We ran EDIP (force field) on 2H-carborundum ((0001) plane strained biaxially by +1.5%) and found that its V/N is 10.6 Å³ per atom. Experimentally, unstrained SiC (P63mc) has a volume of 10.34 Å³/atom (diffraction).